DFT results

formula  symmetry  case  theory  remark  result  lab value
TiO2  P42/nmc, no. 137  under an applied pressure of 7.5 GPa  DFT (PBEsol)  -  mass per unit volume 4.770 g cm⁻³; average nearest-neighbor distance 1.887 Å; d_min(Ti–any atom) 1.887 Å  TiO2 (rutile, P42/mnm) at ambient pressure: density 4.26 g/cm³ (white pigment)
Ge3Si11  Imm2, no. 44  -  GFN1-xTB (tight binding)  -  directionally averaged hole effective mass (harmonic mean) 0.273 mₑ  -
WSiC2  P3m1  -  PET-OMat-S (machine-learned potential)  -  elastic stiffness constant C44 41.29 GPa; νH 0.349; polycrystalline longitudinal sound velocity 6.152 km/s; transverse wave speed cT in a polycrystalline solid 2.966 km/s; elastic Debye temperature θD 437.4 K  -
Sn2Bi3Cu3  P4mm, no. 99  -  PET-OMAD-S (machine-learned potential)  without LO-TO splitting  ω_max(Γ) 132 1/cm  -
layered LiNiO2  R-3m  -0.75% biaxial strain in the (0001) plane  DFT (PBEsol)  -  net magnetization 0.25 Bohr magnetons per atom  -
CsLiTa2O6  Fm-3m  at 2.5 GPa  PET-OMat-S (machine-learned potential)  -  polycrystalline longitudinal sound velocity 6.874 km/s; transverse wave speed cT in a polycrystalline solid 3.988 km/s; elastic Debye temperature θD 557.8 K  -
alpha-Sn  -  -  DFT (r2SCAN)  -  bulk elastic modulus 44 GPa  bulk modulus 43 GPa (diamond cubic (alpha))
Sn8Pd5Au3  Pm, no. 6  cell parameters taken from Au3Cu5Sn8  DFT (PBEsol)  -  average nearest-neighbor distance 2.643 Å; mean distance between the palladium site and the 8 closest atoms 2.692 Å  -
Ni3SO6  R3  -  PET-OMat-S (machine-learned potential)  -  average volume per atom 9.4 A^3/atom  -
MnK2PI  Ima2, no. 46  under biaxial strain of +1% in the (100) plane  DFT (PBE)  not the ground state  largest single-site spin moment (m_max) 3.967 μ_B; energy relative to the unstrained structure 0.702 meV atom⁻¹; average in-plane stress (σxx + σyy)/2 (tensile > 0) 0.318 GPa  -
Mo2S3Te  Imm2  +0.8% uniaxial strain along [100]  PBE+D3(BJ)  -  directionally averaged hole effective mass (harmonic mean) 2.731 mₑ; energy relative to the unstrained structure 0.629 meV atom⁻¹; σ (uniaxial, tension positive) 1.448 GPa  -
MoPt2-type Pt2V  Immm, no. 71  -  vdW-DF  doubtful: it includes the strain energy of another functional's geometry  formation energy per atom -0.48 eV atom⁻¹  formation enthalpy -111.6 kJ/mol, or -0.3856 eV/atom (direct synthesis calorimetry at 1473 K)